Calculated properties

compound, space group, case, lab value, functional, remark, result
Ca4Te3Se, Pm-3m, -, -, GGA-PBE, -, cell volume per atom 31.3 Å³/atom
Cu2ZnSnO4, P4mm, P = 6 GPa, -, PBE+D3(BJ), -, cell volume per atom 12.2 Å³/atom
NaAuTe, P4/nmm, -, -, r²SCANh, -, calculated smallest direct gap 0.553 eV
VFeP, F-43m, -, -, GGA-PBEsol, -, incompressibility 232 GPa
CrMoO6, P4/mmm, -, -, MACE-MPA-0 (machine-learned potential), -, incompressibility 141 GPa
Cd7Sn, P4/mmm, -, -, LDA, without LO-TO splitting, ω_max(Γ) 145 1/cm
Cd2SeS, P-4m2, -1% uniaxial strain along [100], -, Stillinger-Weber (force field), without LO-TO splitting, ω_max(Γ) 369 1/cm
GaAlNAs, P3m1, uniaxial [1-100] strain of +1.5%, -, rev-vdW-DF2, -, calculated VBM–CBM gap 0.00 eV
HgGeO3, C2/m, -, -, r²SCAN+rVV10, -, calculated VBM–CBM gap 0.22 eV
WC-type MoN, P-6m2, -, MoN (P63mc): shear modulus = 190 GPa (ultrasonic sound velocities), GGA-PBE, -, D(E) averaged from about 0.2 eV below to about 0.2 eV above EF 0.558 states/eV per atom; average Fermi velocity 6.152 10⁵ m/s; G_VRH 170.1 GPa; Hill-averaged Young's modulus 438.9 GPa; elastic stiffness coefficient c11 604.8 GPa; elastic stiffness coefficient c12 174.3 GPa
NiCo2PtAl2, P-4m2, -, -, AM05, -, magnetization M 0.62 Bohr magnetons per atom
AlGa2N3, Cmc21, -, -, GGA-PBEsol, -, cell volume per atom 11.1 Å³/atom
InGa2P2Sb, I-4m2, -, -, r²SCAN, -, cell volume per atom 24.8 Å³/atom
WMoN2, P3m1, -, -, GGA-PBEsol, -, D(E) averaged from about 0.2 eV below to about 0.2 eV above EF 0.339 states/eV per atom
Ba3CdF8, Pm, uniaxial [100] strain of +1.2%, -, GGA-PBEsol, -, cell volume per atom 16.6 Å³/atom
SnWTe4, P-6m2, +3% biaxial strain parallel to (0001), -, rev-vdW-DF2, -, a 3.732 angstrom; unit-cell edge length c 14.76 angstrom; theoretical density 7.582 g cm⁻³; mean nearest-neighbour distance 2.928 angstrom; shortest W–neighbor distance in the first coordination shell 2.779 angstrom; maximum first-shell W–neighbour separation r_max 2.779 angstrom
Cs2Ti6V2O17, C2/m, -, -, r²SCAN, -, magnetization M 0.07 Bohr magnetons per atom
IrCo2Cu2Al10, P4mm, +1% biaxial strain in the (001) plane, -, rSCAN, -, D(E) averaged from about 0.4 eV below to about 0.4 eV above EF 0.409 states/eV per atom
Li4Au3Cu3Ge2, Cm, -, -, PET-MAD-S 1.6 (machine-learned potential), -, incompressibility 78 GPa
Rb5CuSe3, P-62m, +3% biaxial strain parallel to (11-20), -, r²SCAN, -, strain-induced change in total energy 3.630 meV per atom; mean biaxial stress (tension positive) 0.468 GPa
orthorhombic InS, Pnnm, "[100], [001] shear strain component = +3%", "unstrained InS (Pnnm): highest zone-centre phonon = 317.6 cm⁻¹ (single crystal, 300 K, Raman scattering)", GGA-PBEsol, without LO-TO splitting, ω_max(Γ) 318 1/cm
Ta3Nb3C4N2, Pm, -, -, GGA-PBE, -, a 5.390 angstrom; b 2.963 angstrom; unit-cell edge length c 9.035 angstrom; theoretical density 10.33 g cm⁻³; mean nearest-neighbour distance 2.124 angstrom; angle between the a and c axes of the conventional cell 90.01 degrees
WTiO4, Cmmm, -0.75% biaxial strain parallel to (001), -, GGA-PBEsol, -, D(E) averaged from about 0.2 eV below to about 0.2 eV above EF 0.583 states/eV per atom; strain-induced change in total energy 1.819 meV per atom; mean biaxial stress (tension positive) -3.253 GPa
Mo2PtAg, Pmm2, uniaxial [010] strain of -3.6%, -, EAM (force field), -, strain-induced change in total energy 11.95 meV per atom; σ_uniaxial (tensile > 0) -6.306 GPa
Sr2RuNbO6, P4/mmm, uniaxial [110] strain of -2%, -, GGA-PBE, -, magnetization M 0.12 Bohr magnetons per atom
ZnCuTe2, P4/mmm, -, -, GGA-PBEsol, -, theoretical density 7.553 g cm⁻³; mean nearest-neighbour distance 2.763 angstrom; a 3.907 angstrom; unit-cell edge length c 5.533 angstrom; avg. NN distance at the Cu site (6 neighbors) 2.764 angstrom
α-MnS, Fm-3m, at 12 GPa, "MnS (α, Fm-3m) at ambient pressure: ordered moment = 5 μB (for Mn, low temperature, neutron diffraction)", r²SCAN+rVV10, not the ground state, D(E) averaged from about 0.2 eV below to about 0.2 eV above EF 0.341 states/eV per atom; average Fermi velocity 6.014 10⁵ m/s; spin polarization near the Fermi level 24.09 %; maximum local spin moment 4.297 Bohr magnetons
SnSiO4, P2, -, -, GGA-PBE, -, theoretical density 3.679 g cm⁻³; mean nearest-neighbour distance 1.724 angstrom; a 5.854 angstrom; b 5.144 angstrom; unit-cell edge length c 9.483 angstrom; angle between the a and c axes of the conventional cell 91.57 degrees
SiGe, Pmma, -1% biaxial strain parallel to (010), -, GFN1-xTB (tight binding), -, cell volume per atom 22.8 Å³/atom
Mg2Ni, I4/mcm, at 20 GPa, -, GGA-PBEsol, -, D(E) averaged from about 0.4 eV below to about 0.4 eV above EF 0.363 states/eV per atom
MgCd3Zn4O8, P3m1, -1% biaxial strain in the (0001) plane, -, GGA-PBEsol, -, hole effective mass (harmonic mean over directions) 0.255 m_0; strain-induced change in total energy 1.414 meV per atom; mean biaxial stress (tension positive) -1.548 GPa
Y8O8STe3, P4/mmm, P = 8 GPa, -, GGA-PBEsol, -, volumetric change -7.529 %